Ca2As (space group Fm-3m) was studied in PBE+D3(BJ), where its density equals 3.126 g/cc, its mean nearest-neighbour (NN) spacing equals 2.991 Å, its a equals 6.907 Å and its ⟨d⟩ from the As site to its 6 NNs equals 2.991 Å.
Within DFT-LDA, TaNbW2Se8 (space group Cmmm) is found to have a density of 8.158 g/cc, a mean nearest-neighbour (NN) spacing of 2.484 Å, an a of 8.746 Å, a length of lattice vector b of 8.812 Å, a unit-cell edge length c of 6.726 Å and a ⟨d⟩ from the Se site to its 3 NNs of 2.518 Å.
BaCuInH6 (space group F-43m) was studied in DFT (PBEsol), where its density equals 4.739 g/cc, its mean nearest-neighbour (NN) spacing equals 1.897 Å, its a equals 7.669 Å and its ⟨d⟩ from the In site to its 6 NNs equals 2.080 Å.
AlNO4 (space group P3121) was studied in DFT (PBE), where its density equals 2.836 g/cc, its mean nearest-neighbour (NN) spacing equals 1.449 Å, its a equals 4.490 Å, its unit-cell edge length c equals 10.56 Å and its ⟨d⟩ from the N site to its 4 NNs equals 1.381 Å.
AgCuAl (space group I4mm) was studied in DFT (PBEsol), where its density equals 7.798 g/cc, its mean nearest-neighbour (NN) spacing equals 2.585 Å, its a equals 3.120 Å, its unit-cell edge length c equals 8.683 Å and its ⟨d⟩ from the Al site to its 14 NNs equals 2.806 Å.
SmLa (space group Pm-3m) was studied in DFT (PBEsol), where its density equals 7.109 g/cc, its mean nearest-neighbour (NN) spacing equals 3.527 Å, its a equals 4.073 Å and its shortest Sm nearest-neighbor distance equals 3.527 Å.
brownmillerite Sr2In2O5 was studied in r2SCAN meta-GGA, where its density equals 5.702 g/cc, its mean nearest-neighbour (NN) spacing equals 2.169 Å, its a equals 15.89 Å, its length of lattice vector b equals 6.079 Å, its unit-cell edge length c equals 5.846 Å and its ⟨d⟩ from the Sr site to its 7 NNs equals 2.653 Å. As measured, it has a = 15.84, b = 6.049, c = 5.81 Å (diffraction, on the paper's own axes).
Within DFT (PBEsol), ZnF2 (space group P3121) is found to have a density of 3.939 g/cc, a mean nearest-neighbour (NN) spacing of 1.902 Å and a ⟨d⟩ from the Zn site to its 4 NNs of 1.912 Å. Experiment gives ZnF2 (tetragonal, P42/mnm) a density of 4.84 g/cm³.
K3In3Bi2 (space group P-6m2) was studied in r2SCAN meta-GGA, where its density equals 4.811 g/cc, its mean nearest-neighbour (NN) spacing equals 3.309 Å, its a equals 5.782 Å, its unit-cell edge length c equals 10.49 Å and its average first-shell bond length around the In site equals 3.547 Å.
Within DFT (PBE), In2NP (space group R3m) is found to have a density of 5.441 g/cc, a mean nearest-neighbour (NN) spacing of 2.315 Å, an a of 3.880 Å, a unit-cell edge length c of 38.56 Å and an average first-shell bond length around the In site of 2.374 Å.
3R-MoTe2 (space group R3m) was studied in rev-vdW-DF2, where its density equals 7.551 g/cc, its mean nearest-neighbour (NN) spacing equals 2.739 Å, its a equals 3.556 Å, its unit-cell edge length c equals 21.16 Å and its ⟨d⟩ from the Te site to its 3 NNs equals 2.739 Å. Measurements on MoTe2 (hexagonal, P63/mmc) find a density of 7.78 g/cm³ (powder, theoretical density from lattice constants).
Within DFT (PBE), β1-Cu3Al (space group Fm-3m) is found to have a density of 7.141 g/cc, a mean nearest-neighbour (NN) spacing of 2.542 Å, an a of 5.871 Å and a ⟨d⟩ from the Cu site to its 8 NNs of 2.542 Å. In experiments on it, a = 5.84 Å (β1, unstable phase, about 300 C).